Compound; Space group; measured; Method; net magnetic moment μ [μ_B/atom]
NiPbF₆; R3̄, #148; -; r²SCAN+U; 0.00
Laves phase Fe₃U₂Ge; -; saturation moment per atom 0.1667 μB (2 K, magnetisation); r2SCAN meta-GGA; 0.33
CoMg₃O₄; Cmmm, #65; -; r²SCAN+U; 0.00
CrGaCs₂F₆; Fm3̄m, #225; -; r²SCAN+U; 0.00
CoSeI; Pmmn, #59; -; r²SCAN+rVV10; 0.03
In₂MgBa₅; I4/mcm, #140; -; r2SCAN meta-GGA; 0.00
Am₃YN₄; Cmmm, #65; -; r2SCAN meta-GGA; 2.25
ZrTaZn4; F-43m; -; r2SCAN meta-GGA; 0.00
Ba3Sr2Ca8; C2/m; -; r2SCAN meta-GGA; 0.00
BaCr₃B₄O₁₂; R32, #155; -; r²SCAN+U; 0.40
PdMn₄S₈; C2/m, #12; -; r2SCAN meta-GGA; 0.00
ThCoBr; P3̄m1, #164; -; r²SCAN+rVV10; 0.00
PtPdMnSc; Pmmm, #47; -; r2SCAN meta-GGA; 0.00
AlInSc₃; Cmcm, #63; -; r2SCAN meta-GGA; 0.03
TiNi5; Cmmm; -; r2SCAN meta-GGA; 0.22
Ga₃PdEu; Cmcm, #63; -; r2SCAN meta-GGA; 0.00